Computed values

crystal	symmetry	case	method	remark	result	expt.
hexagonal W2TaN3	P-6m2	-	LDA	-	mean atomic volume 10.1 Å³/atom	-
tetragonal Co2ZrSi2	I4/mmm	[001] axis strained uniaxially by -1.5%	PBEsol	-	mean atomic volume 13.1 Å³/atom	-
tetragonal NbZr3O8	P-4m2	-	PBEsol	-	heat of formation -3.27 eV per atom	-
wurtzite GaP	P6_3mc	-	revPBE	doubtful: it includes the strain energy of another functional's geometry	energy relative to zinc blende 9.09 meV/atom	-
hexagonal AgAl4	P-6m2	(11-20) in-plane biaxial strain of +2%	PBEsol	-	cell parameter a 2.912 angstrom; lattice parameter c 23.15 angstrom; mass per unit volume 4.312 g/cm^3; ⟨dNN⟩ 2.808 angstrom; smallest first-neighbour distance of silver 2.786 angstrom; first-shell Ag bond distance (max.) 2.912 angstrom	-
fcc Ni	-	antiferromagnetic order between adjacent (001) planes	PBEsol	-	mean atomic volume 10.3 Å³/atom	Ni (Fm-3m): volume = 10.94 Å³/atom (293 K, diffraction)
orthorhombic SiO2	Fddd	(001) in-plane biaxial strain of +1%	HSE06@PBE	-	theoretical electronic band gap 7.49 eV	unstrained SiO2 (phase not stated): band gap = 8.6 eV (bulk)
tetragonal PbCdSTe	P4/mmm	0.5 GPa	PBE	-	change in cell volume -1.079 %	-
LaScO3	P3m1	-	PBE	-	mean atomic volume 14.1 Å³/atom	LaScO3 (Pnma): volume = 13.31 Å³/atom (diffraction)
rhombohedral Hf3Nb2N5	R-3m	-	WC	-	density of states N(E) averaged over approximately EF ± 0.2 eV 0.349 states/eV per atom	-
triclinic Hf2TiNbO8	P1	-	PBEsol	-	heat of formation -3.27 eV per atom	-
Ta3B2Si	P-3m1	+2.4% uniaxial strain along [0001]	PBE	-	density of states N(E) averaged over approximately EF ± 0.2 eV 0.427 states/eV per atom	-
cubic InP	Pa-3	-	HSEsol	-	theoretical minimum direct energy gap 0.260 eV	InP (sphalerite, F-43m): band gap = 1.35 eV (at Γ)
TaNb2N3	Immm	at 6 GPa	PBE	-	density of states N(E) averaged over approximately EF ± 0.2 eV 0.448 states/eV per atom	-
monoclinic LuScGa6N8	C2/m	-	r²SCAN	-	average of the 6 shortest interatomic distances from the Lu site 2.243 angstrom	-
BaSrF4	P4/mmm	-	PBEsol	doubtful	direction-averaged hole mass mh (harmonic mean) 3.040 mₑ	-